Al3AuCo (space group P3m1) by EAM (force field) => atomic volume 16.9 Å³/atom
wurtzite InAs (space group P63mc) by GFN1-xTB (tight binding) => atomic volume 28.1 Å³/atom; vs experiment: InAs (F-43m): volume = 27.79 Å³/atom (diffraction)
yttrium orthoferrite (YFeO3) (space group P63/mmc), (0001) in-plane biaxial strain of +4.5% by MACE-MPA-0 (machine-learned potential) (remark: not the ground state) => atomic volume 13.7 Å³/atom; vs experiment: unstrained YFeO3 (Pnma): volume = 11.19 Å³/atom (diffraction)
NbRuSr2O6 (space group P4/mmm), (110) in-plane biaxial strain of +0.8% by SevenNet-0 (machine-learned potential) => atomic volume 13.3 Å³/atom
NbBiPb2O6 (space group P4/mmm) by PBEsol => atomic volume 14.9 Å³/atom
W6AlSi (space group Pm-3) by PBE => atomic volume 15.4 Å³/atom
Ge4Se3Te (space group Pm), (001) in-plane biaxial strain of -1% by r2SCAN+rVV10 => atomic volume 24.5 Å³/atom
delafossite copper scandium oxide (space group R-3m) by r²SCAN => atomic volume 12.7 Å³/atom; vs experiment: volume = 12.75 Å³/atom (diffraction)
niobium phosphide (NbP) (space group P-6m2) by SCAN => atomic volume 16.1 Å³/atom
rock salt aluminum nitride, P = 6 GPa by PBE => atomic volume 8.3 Å³/atom; vs experiment: AlN (P63mc) at ambient pressure: volume = 10.43 Å³/atom (diffraction)
Al5Ti3 (space group Pmmm), (001) in-plane biaxial strain of +1.5% by PBE => atomic volume 16.4 Å³/atom
Cd3S2Te (space group P3m1), (0001) in-plane biaxial strain of -3% by Stillinger-Weber (force field) => atomic volume 26.5 Å³/atom